DFT results

Ta$_3$Ir$_4$Al (space group P4/mmm); r2SCAN, from the optical spectrum; plasma frequency of the conduction electrons 4.47 eV
Gd$_4$Te$_7$ (space group P$\bar{4}$2m); r2SCAN; G-modulus 32 GPa; E 80 GPa
Ba$_2$InSbSe$_5$ (space group Cmc2$_1$); HSE06; average volume per atom 30.5 Å³ per atom; vs experimental value: volume 29.56 Å³/atom (153 K, diffraction)
cinnabar (mercuric sulfide); perturbation theory (r2SCAN); ε$_{inf}$ specified in the AMSET settings 7.6
BaGa$_4$O$_7$ (space group C2/c); r2SCAN; ρ 4.87 g/cc; E$_{compound}$ − E$_{competing}$ phases 23 meV/atom; cohesion energy 5.07 eV/atom
MgBeTe$_2$ (space group I$\bar{4}$2d); r2SCAN+rVV10; G-modulus 23 GPa; E 59 GPa
Ba3SbBO3 (space group P63/mmc); r2SCAN+rVV10; r2SCAN phonon thermal conductivity in the a direction at 300 K from Boltzmann transport theory 2.17 W/mK; lattice contribution to the thermal conductivity along b at 300 K (Boltzmann transport, r2SCAN meta-GGA) 2.17 W/mK; c-axis lattice thermal conductivity at 300 K from the Boltzmann transport equation with r2SCAN 1.89 W/mK; phonon mean-free-path at a normalised accumulated thermal conductivity of 0.5 at 300 K (Peierls–Boltzmann equation, r²SCAN) 25.4 nm; r2SCAN-BTE orientationally averaged lattice thermal conductivity at 300 K in the isotopically pure limit 2.13 W/mK; Γ$_{4ph}$/Γ$_{total}$ of heat-carrying phonons at 300 K (r2SCAN, BTE) 9.4 %
Ca2YbO3 (space group P-3m1), (10-13) surface; r2SCAN; surface energy per unit area 0.94 J/m2